Calculated properties

HSEsol gives a neutral gallium-on-tellurium antisite in a sheet of GaTe (36-site supercell) a largest spin moment on one atom of 0.148 μB.
DFT (PBEsol) predicts that a molybdenum dopant on a niobium site in tetragonal PNbS4 (I-4) (substitution level 1/8) has a lattice constant a of 5.627 Å, a lattice constant c of 9.232 Å, a mean distance from the doped site to its 4 nearest neighbours of 2.264 Å and a change in volume per atom of -0.340 %.
DFT-LDA gives a (001)-oriented surface of B27 FeB (t_film = 6.0 Å) (remark: doubtful: it includes the strain energy of another functional's geometry) a surface energy of 3.44 J/m2.
PBE+D3(BJ) gives monoclinic Bi2Sb2STe5 (Pm) (remark: doubtful: the gap is so narrow that the bands may be inverted) a mean electron effective mass of 0.17 m_e.
PBE+D3(BJ) predicts that a two-dimensional structure of monoclinic HfZrSe3Te (P21/m) (1-layer) has a work function of 4.98 eV.
vdW-DF-C09 predicts that an antimony dopant on a zinc site in trigonal Mg2ZnO3 (P-3m1) (substitution level 1/6) (remark: doubtful: it includes the strain energy of another functional's geometry) has a substitution energy of 4.20 eV.
MACE-MPA-0+D3(BJ) (machine-learned potential) predicts that monoclinic BiSbNb2Cl16 (C2) has a bulk modulus of 9 GPa.
DFT (PBEsol) predicts that a neutral interstitial lithium atom in rutile TiO2 (P42/mnm) (24-site supercell) (remark: doubtful) has a net spin moment of the cell of 0.145 μB and a largest spin moment on one atom of 0.021 μB.
DFT-LDA predicts that a (101)-oriented surface of tetragonal TiSb2 (I4/mcm) (t_film = 10.8 Å) (remark: doubtful: it includes the strain energy of another functional's geometry) has a surface energy of 1.18 J/m2.
DFT-LDA gives a neutral vacant carbon site (next to 1 Ge and 3 Si) in trigonal ordered Ge0.5Si0.5C (P3m1) ((0001) biaxial strain ε = -1%, 32-atom cell, relative to the pure elements) (remark: doubtful: it includes the strain energy of another functional's geometry) a formation energy of 3.54 eV.
r2SCAN+rVV10 predicts that Ta5Sb4 (I4/m) has a density of states within about 0.4 eV of the Fermi level of 0.357 states/eV per atom.
DFT (PBEsol) gives Zn substituting for Al in Ti4CdAlC2 (P-6m2) (1 in 4) a density of states within about 0.4 eV of the Fermi level of 0.584 states/eV per atom.
DFT (PBE) predicts that a neutral vacant hafnium site (5-fold site) in tetragonal Hf4CN2 (I-4m2) (relative to the pure elements, supercell of 35 atoms) has a formation energy of 4.21 eV.
DFT-LDA predicts that a (10-10)-oriented surface of trigonal Mg2SnZn3S3Se3 (P31m) (t_film = 18.1 Å) (remark: doubtful: it includes the strain energy of another functional's geometry) has a surface energy of 0.35 J/m2.
DFT (r2SCAN) predicts that a neutral silver-on-zinc antisite in orthorhombic PtAgCuZn (Pmm2) (32-site supercell) has a density of states within about 0.4 eV of the Fermi level of 0.295 states/eV per atom.
DFT (r2SCAN) predicts that a (11-20)-oriented surface of trigonal ZnSiN2 (P3m1) (t_film = 9.1 Å) has a mean distance to the nearest neighbour of 1.758 Å, a distance between the film's outermost nuclei of 8.253 Å and a shortest distance between two atoms of 1.627 Å.
SevenNet-l3i5+D3(BJ) (machine-learned potential) gives a two-dimensional structure of triclinic MoTe4Br (P-1) (number of layers: 2) a cleavage energy of 0.40 J/m2.
PBE+D3(BJ) gives monoclinic ZrSnSSe3 (Cm) a volume of 24.6 Å³/atom.
DFT (r2SCAN) predicts that a (10-10)-oriented surface of trigonal PtCu5 (P-3m1) (t_film = 4.5 Å) has a density of states within about 0.2 eV of the Fermi level of 0.404 states/eV per atom.
DFT-LDA predicts that a (100)-oriented surface of monoclinic Mn2Au5 (C2/m) (t_film = 4.5 Å) has a work function of 4.92 eV.
revPBE predicts that a gallium dopant on a cadmium site in rhombohedral CdZnSeTe (R3m) (substitution level 1/7) has a calculated widest gap near the Fermi level of 0.688 eV and a calculated gap between filled and empty levels of 0.000 eV.
hybrid DFT (HSE06) predicts that the (100) surface of In2NAs (Pmn21) (5.8 Å film) has an electron affinity of 4.29 eV.
PBE+D4 gives a (0001)-oriented surface of corundum-type Ga2O3 (t_film = 11.2 Å) (remark: doubtful: it includes the strain energy of another functional's geometry) a surface energy of 1.44 J/m2.
DFT (r2SCAN) gives rhombohedral ordered In0.5Ga0.5Te (R-3m) a density of states within about 0.4 eV of the Fermi level of 0.400 states/eV per atom.
r2SCAN+SOC gives the (11-20) surface of WC-type TaC (P-6m2) (10.6 Å film) a density of states within about 0.2 eV of the Fermi level of 0.522 states/eV per atom.
DFT (PBEsol) gives a (100)-oriented surface of tetragonal Sr2HfRuO6 (I4/m) (t_film = 11.2 Å) a calculated band gap of 0.00 eV.
PET-OMAD-S (machine-learned potential) gives tetragonal Ti2CN (P4/mmm) a shear modulus (Hill average) of 176.7 GPa, a Young's modulus (Hill average) of 432.0 GPa, an energy of mixing from TiN and TiC in the Fm-3m structure of -48.02 meV/atom, a Poisson's ratio (Hill average) of 0.222, a longitudinal speed of sound in a polycrystal of 9.669 km/s and a transverse speed of sound in a polycrystal of 5.778 km/s. Experimentally, Ti2CN (alloy, Fm-3m) has a Young's modulus of 430 GPa (sound velocity) and a Poisson's ratio of 0.17 (sound velocity).
rev-vdW-DF2 predicts that monoclinic WMo3Te2S6 (Pm) has a hole mass (harmonic mean over directions) of 1.002 m_e and an energy of mixing from WMo3Te8 and WMo3S8 in the Pmm2 structure of 24.52 meV/atom.
DFT (PBE) predicts that cubic Al4MgZnO8 (F-43m) has a formation energy of -2.81 eV/atom.
MACE-MPA-0 (machine-learned potential) predicts that wurtzite GaP (P63mc) has a volume of 21.0 Å³/atom. Experimentally, GaP (F-43m) has a volume of 20.24 Å³/atom (diffraction).
DFT (PBE) gives a (110)-oriented surface of cubic RuCoZnGe (F-43m) (t_film = 8.2 Å) a work function of 4.45 eV.
DFT (PBEsol) predicts that cubic Ba4Zr3TiO12 (Im-3m) has a density of 6.270 g/cm³, a mean distance to the nearest neighbour of 2.213 Å, a lattice constant a of 8.257 Å, a mean distance from Ti to its 6 nearest neighbours of 2.000 Å and a mean distance from Zr to its 6 nearest neighbours of 2.086 Å.